{"compound": "KLaSe2", "space_group": "R-3m", "method": "HSE06 hybrid DFT", "theoretical energy gap [eV]": 2.99}
{"compound": "Sr2CrWO6", "space_group": "I4/m", "method": "r²SCAN+U+rVV10", "theoretical energy gap [eV]": 0.14}
{"compound": "iron(III) fluoride", "space_group": "R32", "method": "PBE+U", "theoretical energy gap [eV]": 3.11}
{"compound": "Pm2Ac3AsS3", "space_group": "P3m1", "method": "r2SCAN meta-GGA", "remark": "4f levels left out", "theoretical energy gap [eV]": 0.00}
{"compound": "CaCo(TeO3)2", "space_group": "P21/c", "method": "r²SCAN+U", "theoretical energy gap [eV]": 2.80}
{"compound": "ZrSnSe3", "space_group": "P3m1", "measured": "ZrSnSe3 (orthorhombic needle-like phase, Pnma): band gap = 1.07 eV (powder, diffuse reflectance)", "method": "HSE06 hybrid DFT", "theoretical energy gap [eV]": 0.14}
{"compound": "HfS2", "space_group": "P63mc", "measured": "HfS2 (C6): band gap = 1.96 eV (indirect)", "method": "DD-r²SCANH with spin-orbit coupling", "theoretical energy gap [eV]": 2.19}
{"compound": "Na2NiCl6", "space_group": "Fm-3m", "method": "HSE06 hybrid DFT", "theoretical energy gap [eV]": 1.35}
{"compound": "CoSc7I12", "space_group": "R-3", "method": "r²SCAN+U+rVV10", "theoretical energy gap [eV]": 0.30}
{"compound": "Li2CuAs", "space_group": "F-43m", "method": "HSE06 hybrid DFT", "theoretical energy gap [eV]": 1.37}
{"compound": "AgCd2InSe4", "space_group": "Pmn21", "method": "HSE06 hybrid DFT", "theoretical energy gap [eV]": 1.29}
{"compound": "cubic dicalcium stannide", "space_group": "Fm-3m", "measured": "Ca2Sn (Pnma): band gap = 0.9 eV (298 K)", "method": "r²SCANh", "theoretical energy gap [eV]": 1.26}
{"compound": "TlLu(SeO3)2", "space_group": "P-3m1", "method": "HSE06 hybrid DFT", "theoretical energy gap [eV]": 4.68}
{"compound": "Ag2TiSe3", "space_group": "Cmm2", "method": "HSE06+D3", "theoretical energy gap [eV]": 0.00}
{"compound": "CsOsO4", "space_group": "I41/a", "method": "r2SCAN meta-GGA", "theoretical energy gap [eV]": 0.56}
{"compound": "calcium hafnate", "space_group": "Pnma", "method": "HSE06 hybrid DFT", "theoretical energy gap [eV]": 5.49}
{"compound": "strontium metasilicate", "space_group": "Pm-3m", "method": "DD-r²SCANH with spin-orbit coupling", "theoretical energy gap [eV]": 6.39}
{"compound": "LiAlGeSe4", "space_group": "I-4", "method": "HSE06 hybrid DFT", "theoretical energy gap [eV]": 2.75}
{"compound": "CsNbN2", "space_group": "Fd-3m", "method": "r²SCAN+rVV10", "theoretical energy gap [eV]": 2.03}
{"compound": "Cu4NbS4Cl", "space_group": "I-4", "method": "DD-r²SCANH with spin-orbit coupling", "theoretical energy gap [eV]": 2.24}
{"compound": "lutetium oxyhydroxide", "space_group": "Pnma", "method": "r²SCANh", "theoretical energy gap [eV]": 5.73}
{"compound": "Pd2IBrCl2", "space_group": "P1", "method": "HSE06 hybrid DFT", "theoretical energy gap [eV]": 1.41}
{"compound": "Na3PaSe4", "space_group": "P2/c", "method": "DD-r²SCANH with spin-orbit coupling", "theoretical energy gap [eV]": 2.78}
{"compound": "CaH(BH4)", "space_group": "Pmn21", "method": "evGW0", "theoretical energy gap [eV]": 6.21}
{"compound": "Li2MgCl4", "space_group": "I-42m", "method": "HSE06 hybrid DFT", "theoretical energy gap [eV]": 6.98}
{"compound": "CdInAlTe4", "space_group": "I-4", "method": "r2SCAN meta-GGA", "theoretical energy gap [eV]": 1.80}
{"compound": "Bi2GaAlO6", "space_group": "Cm", "method": "HSE06 hybrid DFT", "theoretical energy gap [eV]": 3.14}
{"compound": "beryllium arsenide", "space_group": "P42/nmc", "method": "HSE06 hybrid DFT", "theoretical energy gap [eV]": 1.18}
{"compound": "GaTeBr", "space_group": "Pnnm", "method": "DD-r²SCANH with spin-orbit coupling", "theoretical energy gap [eV]": 3.11}
{"compound": "SrLu2O2F4", "space_group": "P-3m1", "method": "r²SCAN+rVV10", "theoretical energy gap [eV]": 5.20}
{"compound": "NaEuYF6", "space_group": "P3", "method": "r2SCAN meta-GGA", "theoretical energy gap [eV]": 1.01}
{"compound": "CsBe3SeI5", "space_group": "P21", "method": "HSE06 hybrid DFT", "theoretical energy gap [eV]": 4.38}